Calculated properties

1. CoCuAl [I4mm], (110) surface, 8.0 Å film: WC work function 4.65 eV
2. ordered Ga0.8Al0.2As (010) surface [Cm], 6.0 Å film: PET-OMat-S (machine-learned potential) γ_surf 0.62 J m-2
3. PdSe2 [Pa-3], Br substituting for Se, 1 in 16: DFT-r2SCAN substitution energy E_sub 0.26 eV
4. ordered Sn0.5Si0.5O2 (010) surface [Cmmm], 9.8 Å film: DFT-r2SCAN theoretical minimum direct band gap 2.090 eV
5. InGaSe3 [R3m], 2D form, 1 layer: r2SCAN+rVV10 (remark: doubtful) IP 6.52 eV
6. AuCuSn2 [Imm2], (010) surface, 5.2 Å film: DFT-PBEsol work function 4.44 eV
7. Al2InGa3As6 [P31m]: DFT-HSE06 (remark: doubtful: it includes the strain energy of another functional's geometry) enthalpy of mixing ΔH_mix from the P3m1 end members InGaAs2 and AlGaAs2 -4.528 meV atom⁻¹
8. CoAg [P-6m2]: MACE-MPA-0 (machine-learned potential) ΔHf 0.45 eV/atom
9. alpha-SnO: PBE+D3(BJ) average volume per atom 17.5 Å^3/atom [measured: volume = 17.48 Å³/atom (diffraction)]
10. ZrMoS4 [Pmma], 2D form, 2 layers: PBE+D3(BJ) average DOS within approximately ±0.2 eV of the Fermi level 0.545 states/eV per atom
11. zinc-blende CdS [F-43m]: Stillinger-Weber (force field) average volume per atom 24.8 Å^3/atom [measured: volume = 24.81 Å³/atom (diffraction)]
12. RuPd2Bi3 [R-3c]: PET-OMat-S (machine-learned potential) bulk modulus B 92 GPa
13. GeSb2Se2Te2 [R-3m]: DFT-r2SCAN ΔHf 0.00 eV/atom
14. B2 ScAl [Pm-3m], Hf substituting for Sc, 1 in 16: DFT-PBEsol a-axis length 3.343 Å, ⟨d⟩ from the doped site to its 8 NNs 2.894 Å, relative variation of the volume per atom -0.251 %
15. ordered In0.5Ga0.5Te0.5Se0.25S0.25 [Cm]: DFT (LDA) (remark: doubtful: it includes the strain energy of another functional's geometry) ΔHf -0.39 eV/atom
16. NiTiO2Br2 [Pmm2]: rev-vdW-DF2 average volume per atom 17.7 Å^3/atom